Simulation summary

With DFT (r2SCAN), we obtain for AlPt2SiU in P4/nmm a volume of 18.0 Å³ per atom. With r2SCAN+rVV10, we obtain for CLu2Te in P-3m1 a volume of 20.4 Å³ per atom. With r2SCAN+rVV10, we obtain for BiCs2O6Ta in Fm-3m a volume of 14.7 Å³ per atom. With r2SCAN+D4, we obtain for H5NSi in Cmc2_1 a volume of 10.5 Å³ per atom. With r2SCAN+rVV10, we obtain for SnP2O6Cl2 in P-3 a volume of 18.5 Å³ per atom. With r2SCAN+rVV10, we obtain for As2Ba2Mn4Te3 in I4/mmm a volume of 27.5 Å³ per atom. With DFT (r2SCAN), we obtain for Co3ZnC in Pm-3m a volume of 10.3 Å³ per atom. With DFT (r2SCAN), we obtain for BaS3V in C2/c a volume of 23.2 Å³ per atom. Measurements on BaS3V (P63/mmc) find a volume of 22.06 Å³/atom (diffraction).